DFT results

| formula | symmetry | system | method | remark | result | experiment |
|---|---|---|---|---|---|---|
| (100) t-zirconia surface | - | 5.4 Å thick layer | DFT (PBEsol) | - | calculated smallest direct gap 2.556 eV | ZrO2 (tetragonal, P42/nmc): smallest direct gap 5.87 eV (film, nanostructure, 5 nm layers in Al2O3 nanolaminate, Al2O3 absorption subtracted, optical transmission and reflection) |
| In₂TeS | - | sheet | RPBE | - | calculated Eg 2.0 eV | - |
| hexagonal K₃Cl₂Br | P6̄m2, no. 187 | V_K× (next to 3 Br and 3 Cl), 24 atoms per supercell | DFT (PBE) | - | average outward displacement of the defect's nearest neighbors 0.157 angstrom; largest atomic shift in the host crystal 0.356 angstrom | - |
| trigonal Sn₃Ge₅Si₄ | P3m1, no. 156 | V_Sn× (next to 3 Ge and 1 Si), 36 atoms per supercell | WC | - | calculated electronic gap between occupied and empty levels 0.000 eV | - |
| monoclinic Pt₃Pd₂Ni₃Si₄ | Pm, no. 6 | - | optB86b-vdW | - | average DOS within approximately ±0.4 eV of the Fermi level 0.212 states/eV per atom | - |
| monoclinic Ge₃Si₇ | Cm, no. 8 | P_Si (site 6 of 7), sublattice concentration 1/21 | AM05 | doubtful: it includes the strain energy of another functional's geometry | ΔE_sub 0.3 eV | - |
| rhombohedral K₂Mg₃Ga₃ | R3m, no. 160 | Mg_Ga× (next to 4 Ga and 4 K), 32 atoms per supercell | r2SCAN meta-GGA | - | average DOS within approximately ±0.4 eV of the Fermi level 0.262 states/eV per atom | - |
| RuPd2NiGe2 | P-4m2 | - | DFT-LDA | - | average DOS within approximately ±0.4 eV of the Fermi level 0.716 states/eV per atom | - |
| orthorhombic arsenic (As) | Cmce, no. 64 | sheet, 1-layer | PBEsol+D3(BJ) | - | VBM depth below vacuum 4.1 eV | - |
| hexagonal Ti₅Ge₃ | P6₃/mcm, no. 193 | Nᵢ×, 32-atom simulation cell, Ge-rich chemical potentials | r2SCAN meta-GGA | - | E_f -4.0 eV | - |
| Mg3Zn2O5 | Immm | (001) surface, 22.7 Å film | PBE0@PBE | - | VBM depth below vacuum 7.6 eV | - |
| monoclinic Bi₂P₂Te₂S | P2/m, no. 10 | - | AM05 | - | heat of formation 0.1 eV per atom | - |
| orthorhombic Hf₃Ti₅N₄ | Amm2, no. 38 | - | DFT (PBEsol) | - | volume per atom 13 Å^3/atom | - |
| trigonal HfZr₂Se₆ | P3̄1m, no. 162 | - | DFT-LDA | - | heat of formation -1.4 eV per atom | - |
| Rb | Im-3m | Ba substituting for Rb, 1 in 32 | r2SCAN meta-GGA | - | average DOS within approximately ±0.4 eV of the Fermi level 0.923 states/eV per atom | - |
| cubic Li₆ZnCl₈ | Fm3̄m, no. 225 | V_Cl× (6-fold site), 30 atoms per supercell | DFT (PBE) | - | total magnetization of the cell 1 μB; largest single-site spin moment (m_max) 0.023 μB | - |
| (112̄0) hexagonal nickel nitride surface | - | 6.9 Å thick layer | DFT (PBE) | doubtful | average DOS within approximately ±0.2 eV of the Fermi level 0.759 states/eV per atom | - |
| AuAg | R-3m | (11-20) surface, 4.3 Å film | PET-MAD-S 1.6 (machine-learned potential) | - | E_surf 1.1 J/m² | - |
| hexagonal Ti₃C₂Si | P6₃/mmc, no. 194 | O_C, sublattice concentration 1/16 | r2SCAN meta-GGA | - | average DOS within approximately ±0.4 eV of the Fermi level 0.323 states/eV per atom | - |
| P-gold(I) bromide | - | - | r2SCAN+D3(BJ) | - | length of lattice vector a 4.196 angstrom; D_calc 8.364 g/cm3; mean spacing of neighbouring layers 6.244 angstrom | a = 4.296, c = 12.146 Å (diffraction); AuBr (phase not stated): density 7.9 g/cm³ |
| (110) tetragonal Ti₂RuAl surface | P4/mmm, no. 123 | 4.4 Å thick layer | MACE-MPA-0 (machine-learned potential) | - | E_surf 1.7 J/m² | - |
| monoclinic Pd₄Ni₂SnGe₂ | Pm, no. 6 | - | DFT (PBEsol) | doubtful: the cell and its end members may not have kept one structure | Pd₄Ni₂Ge₃–Pd₄Ni₂Sn₃ mixing energy (Amm2 endmembers as reference) -10.32 meV atom⁻¹ | - |
| rhombohedral NaLiTaNbO₆ | R3, no. 146 | - | r2SCAN meta-GGA | - | heat of formation -2.8 eV per atom | - |
| orthorhombic vanadium-gallium (V₃Ga) | Cmmm, no. 65 | (010) surface plane, 8.3 Å thick layer | RPBE+SOC | - | average DOS within approximately ±0.2 eV of the Fermi level 1.014 states/eV per atom | - |
| SnZrS4 | - | sheet | DFT (PBEsol) | - | length of lattice vector a 3.626 angstrom; lattice constant b 6.371 angstrom; nearest-neighbor distance averaged over all atoms 2.545 angstrom; out-of-plane distance between the outermost atoms 2.930 angstrom; average bond length from Zr to its 6 closest atoms 2.564 angstrom | - |
| (100) tetragonal Ni₃IrGe₂Si₂ surface | I4mm, no. 107 | 6.9 Å thick layer | DFT (PBE) | - | average DOS within approximately ±0.2 eV of the Fermi level 0.508 states/eV per atom | - |
| Hf₂Sn₂TeS₃Se₄ | - | sheet | DFT (PBE) | - | electron affinity 5.7 eV | - |
| orthorhombic Hf₂ZrTaO₈ | Amm2, no. 38 | V_O× (site 6 of 6), 24 atoms per supercell | r2SCAN meta-GGA | doubtful | average DOS within approximately ±0.4 eV of the Fermi level 0.211 states/eV per atom | - |
| monoclinic AlInGaAs₃ | Cc, no. 9 | - | r2SCAN+rVV10 | - | calculated Eg 1.1 eV | - |
| InTe | R3m | - | HSE06@PBE | - | calculated Eg 0.7 eV | InTe (tetragonal TlSe-type, I4/mcm): band gap 0.4 eV (77 K, scanning tunnelling spectroscopy) |
| rhombohedral PbTiBr₆ | R3, no. 146 | sheet, 1-layer | PBE+D3(BJ) | - | nearest-neighbor distance averaged over all atoms 2.590 angstrom; out-of-plane distance between the outermost atoms 2.999 angstrom; length of lattice vector a 7.047 angstrom | - |
| Ga2ScAlP4 | I212121 | - | DFT (PBEsol) | - | GaAlP₂–GaScP₂ mixing energy (P4̄m2 endmembers as reference) 26.80 meV atom⁻¹ | - |